Comparing methods with experiment: lattice constant c

Rb2CdCl4 (I4/mmm): calculated: r2SCAN 16.25 Å; PBEsol 16 Å | expt.: 16.13 Å (single crystal, 295 K, single-crystal X-ray diffraction)
Re7B3 (P63mc): calculated: PBEsol 4.881 Å; r2SCAN 4.886 Å | expt.: 4.88 Å (hexagonal); 4.855 Å (synchrotron powder XRD)
NiAs-type PtSb (P63/mmc): calculated: PBE 5.543 Å; PBEsol 5.462 Å; r2SCAN 5.518 Å | expt.: 5.483 Å (NiAs type); 5.482 Å (NiAs type); 5.47 Å (NiAs type)
BaCuSeF (P4/nmm): calculated: HSE06 9.202 Å; PBE0 9.196 Å; PBE 9.223 Å; r2SCAN 9.17 Å; LDA 8.929 Å | expt.: 9.122 Å
Cd2EuSb2 (P-3m1): calculated: PBE 7.63 Å; PBEsol 7.446 Å | expt.: 7.707 Å (trigonal, single crystal, single-crystal X-ray diffraction); 7.727 Å (trigonal layered, CaAl2Si2 type, single crystal, 300 K, single-crystal X-ray diffraction)
Ti4GaC3 (P63/mmc): calculated: r2SCAN 23.19 Å | expt.: 23.44 Å (single crystal, single-crystal X-ray diffraction)
Sr2Cu2CoO2S2 (I4/mmm): calculated: PBEsol 18.65 Å | expt.: 17.716 Å (diffraction)
shandite-type Ni3Pb2Se2: calculated: PBEsol 14.23 Å | expt.: 14.286 Å (diffraction)
Co2TlS2 (I4/mmm): calculated: PBEsol 12.64 Å | expt.: 12.956 Å (X-ray diffraction)
HoCo12B6 (R-3m): calculated: PBE 7.39 Å | expt.: 7.414 Å (SrNi12B6 type, 200 K)
NbS (P-6m2): calculated: PBEsol 3.287 Å; r2SCAN 3.313 Å | expt.: 3.23 Å (WC type, S-poor, in equilibrium with Nb, X-ray powder diffraction); 3.2 Å (diffraction)
Pt2Al3 (P-3m1): calculated: r2SCAN 5.194 Å; rVV10 5.29 Å; LDA 5.147 Å; PBEsol 5.184 Å; PBE 5.237 Å | expt.: 5.172 Å (Ni2Al3 type); 5.173 Å (Ni2Al3 type, powder XRD with LaB6 standard)
NaSr3Be3B3O9F4 (R3m): calculated: r2SCAN 8.373 Å | expt.: 8.309 Å (93 K, diffraction)
Ba3CrN3 (P63/m): calculated: r2SCAN 5.443 Å | expt.: 5.497 Å (single crystal, single-crystal X-ray diffraction)
Ca3Hg2 (P4/mbm): calculated: PBEsol 4.167 Å; PBE 4.231 Å | expt.: 4.197 Å (U3Si2 type)
CeMn2Ge2 (I4/mmm): calculated: PBEsol 10.67 Å | expt.: 10.928 Å (ThCr2Si2 type, powder, X-ray diffraction); 10.872 Å (ThCr2Si2-type tetragonal, 4 K, neutron powder diffraction)